DFT results

Zr3V2Ge3 (P63/mcm)
functional: r2SCAN
bulk modulus B: 130 GPa

BaEr2Si3O10 (P21/m, monoclinic)
functional: r2SCAN
bulk modulus B: 106 GPa

Zr2NiN (Cmcm, orthorhombic)
functional: r2SCAN
bulk modulus B: 183 GPa

Sc4Ru2CuAl (R-3m)
functional: r2SCAN
bulk modulus B: 121 GPa

Pt2AuB (R-3m, rhombohedral)
functional: r2SCAN
bulk modulus B: 194 GPa

ZrTaP (Pnma, orthorhombic)
functional: r2SCAN
bulk modulus B: 190 GPa

Ba5Zn2In (I4/mcm)
functional: r2SCAN
bulk modulus B: 18 GPa

Ca2AuN (R-3m)
functional: r2SCAN
bulk modulus B: 61 GPa

NiIrTe6 (R-3, rhombohedral)
functional: r2SCAN
bulk modulus B: 71 GPa

Ba2CeCu2S5 (C2/m, monoclinic)
functional: r2SCAN
bulk modulus B: 54 GPa

Co2In2O7 (I41/amd, tetragonal)
functional: r2SCAN+U
bulk modulus B: 222 GPa

AgHgSI (P212121, orthorhombic)
functional: r2SCAN+rVV10
bulk modulus B: 27 GPa

Y2AuGa3 (P3m1, trigonal)
functional: r2SCAN
bulk modulus B: 86 GPa

CsYbP2O7 (P21/c, monoclinic)
functional: r2SCAN
bulk modulus B: 44 GPa

CeScO3 (Pnma)
functional: r2SCAN+U
bulk modulus B: 169 GPa
experiment: bulk modulus = 177 GPa (orthorhombic perovskite, 300 K, synchrotron powder XRD)

Ca2Nb3O8 (C2/m, monoclinic)
functional: r2SCAN
bulk modulus B: 137 GPa

Zn6GaAl5 (Cmmm, orthorhombic)
functional: r2SCAN
bulk modulus B: 87 GPa

BaAu2Zn3 (C2/m, monoclinic)
functional: r2SCAN
bulk modulus B: 60 GPa

Ag2Mg2AsO6 (C2/m, monoclinic)
functional: r2SCAN
bulk modulus B: 87 GPa

KSrCuH4 (P21/m, monoclinic)
functional: r2SCAN
bulk modulus B: 23 GPa

MnPd5Pt6 (Immm, orthorhombic)
functional: r2SCAN
bulk modulus B: 217 GPa

CrAu2 (C2/m, monoclinic)
functional: r2SCAN
bulk modulus B: 133 GPa

Y2Zn7Ga (P-4m2, tetragonal)
functional: r2SCAN
bulk modulus B: 86 GPa

CrTaO4 (C2/m)
functional: r2SCAN+U
bulk modulus B: 189 GPa
experiment: CrTaO4 (alloy, P42/mnm): bulk modulus = 181 GPa